Ag1 Cs4 O2 Rb1 Se1 in P4/mmm, #123 by HSEsol -> calculated electronic band gap 2.24 eV
TiSi2-type RuAl2, -2% biaxial strain in the (001) plane by r²SCAN (remark: doubtful: the gap is so narrow that the bands may be crossed or inverted) -> calculated electronic band gap 0.02 eV [experimental value: unstrained RuAl2 (Fddd): band gap = 0.3 eV (polycrystal, 95% dense, Arrhenius fit of resistivity above 500 K)]
Ge2 Hf3 in P4/mbm, #127, -3.6% biaxial strain in the (001) plane, other dimensions held by HSEsol+SOC -> calculated electronic band gap 0.00 eV [experimental value: unstrained Ge2 Hf3 (P4/mbm): band gap = 0 eV (metallic, no gap)]
Ag6 O8 S1 Sn1 in I41/amd, #141, -1% biaxial strain in the (110) plane by HSE06 -> calculated electronic band gap 0.51 eV
Ba1 Ni1 O6 Sb1 Sr1 in F-43m, #216, -2% biaxial strain in the (001) plane by r²SCAN -> calculated electronic band gap 0.00 eV
C4 Ge1 Si5 in Imm2, #44, +2% uniaxial strain along [100] by GGA-PBEsol -> calculated electronic band gap 0.00 eV
Ga1 O8 Pb4 Ta1 in Cmmm, #65, at 6 GPa by mBJ -> calculated electronic band gap 2.63 eV
As2 Li3 Lu1 in P-3m1, #164 by HSE12 -> calculated electronic band gap 0.87 eV
Br1 Ni1 O1 in Pmmn, #59, on the lattice of TiOBr by BEEF-vdW -> calculated electronic band gap 0.00 eV
Bi3 Sb1 in Im-3m, #229 by HSEsol -> calculated electronic band gap 0.00 eV
Al6 Cu3 Pt1 in P3m1, #156, -1.2% biaxial strain in the (0001) plane by r²SCAN -> calculated electronic band gap 0.00 eV
C1 Hf2 In2 in R-3m, #166, +1.5% biaxial strain in the (0001) plane by HSE06 -> calculated electronic band gap 0.00 eV
S1 Sn4 Te5 in C2/m, #12 by BEEF-vdW -> calculated electronic band gap 0.00 eV
PdIrNi2Ge2 in P-6m2 by rVV10 -> calculated electronic band gap 0.00 eV
γ′-Ni3Al, +2% biaxial strain in the (001) plane, other dimensions held by HSE06 -> calculated electronic band gap 0.00 eV [experimental value: unstrained Ni3Al (Cu3Au type, Pm-3m): band gap = 0 eV (a metal, no gap)]
Ti8Ru3Ag in P4/mmm by HSE12s -> calculated electronic band gap 0.00 eV
Ge3 O8 Sr5 in I4mm, #107 by HSE06 -> calculated electronic band gap 2.38 eV
Ga7As6Sb in R3m, +1% biaxial strain in the (0001) plane by HSE06 -> calculated electronic band gap 0.42 eV
Ni3GeSi2 in Pmm2, +2.25% shear strain between [001] and [100] by GGA-PBEsol -> calculated electronic band gap 0.00 eV
C22H25Br2NO2S2Pb in P-1, #2 by HSE06+D3(BJ) (remark: doubtful: the cell isn't fully relaxed) -> calculated electronic band gap 2.58 eV
UPtSn in F-43m by HSE03 -> calculated electronic band gap 0.00 eV
monoclinic ZrO2 in P21/c, #14, +6.75% shear strain between [100] and [010] by GGA-PBEsol -> calculated electronic band gap 3.57 eV [experimental value: unstrained ZrO2 (monoclinic, P21/c): band gap = 5.83 eV (direct)]
Nb1 Te4 W1, atomically thin sheet, +2% uniaxial strain in its plane, at right angles to a shortest lattice vector by r²SCAN -> calculated electronic band gap 0.00 eV
Co1 Ta5 W4 in P4/mmm, #123 by HISS -> calculated electronic band gap 0.00 eV